Simulation summary

| Compound | Symmetry | System | Functional | Calculated smallest direct gap [eV] | observed |
|---|---|---|---|---|---|
| orthorhombic ZnGeN2 | Pna21 | +1% biaxial strain in the (001) plane, other dimensions held | PBE0@PBE | 3.502 | unstrained ZnGeN2 (orthorhombic, Pna21): band gap = 3.3 eV |
| Pb$_{2}$ZnSSe$_{2}$ | Cm, monoclinic | - | HSE06@PBE | 2.083 | - |
| α-GeSe | Pnma | -1.5% uniaxial strain along [001] | GW (G₀W₀@PBE) | 1.150 | unstrained GeSe (Pnma): smallest direct gap = 1.15 eV (single crystal, room-temperature absorption) |
| ScGe$_{2}$SbSe$_{5}$ | P3m1, trigonal | - | DFT (LDA) | 0.646 | - |
| MgTe | P6$_{3}$mc, hexagonal | at 3 gigapascals | HSE06@PBE | 3.476 | MgTe (F-43m) at ambient pressure: band gap = 3.5 eV (quoted in the Experimental column of Table 1) |
| ordered Ti$_{0.5}$Zr$_{0.5}$SiO$_{4}$ | I$\bar{4}$, tetragonal | lattice parameters set to HfZrSi$_{2}$O$_{8}$ values | DFT-PBEsol | 2.319 | - |
| Al4PAs3 | Pmm2 | +3% biaxial strain in the (001) plane, other dimensions held | GW (G₀W₀@PBE) | 1.924 | - |
| Na$_{2}$S | P6$_{3}$/mmc, hexagonal | - | PBE0 | 3.363 | - |
| cassiterite (SnO$_{2}$) | - | uniaxial [001] strain of +0.8% | DFT-HSE06 | 2.775 | unstrained SnO2 (P42/mnm): band gap = 3.5 eV (approximate) |
| ferroelectric NaNO$_{2}$ | - | uniaxial strain ∥ [010]: +2%, transverse dimensions constant | HSE06@PBE | 4.588 | unstrained NaNO2 (Imm2): optical gap = 3.14 eV (293.15 K, optical absorption edge) |
| ordered In$_{0.5}$Al$_{0.5}$Sb | P3m1, trigonal | - | SCAN | 0.483 | - |
| BiSbS3 | - | sheet | HSE06@PBE | 1.746 | - |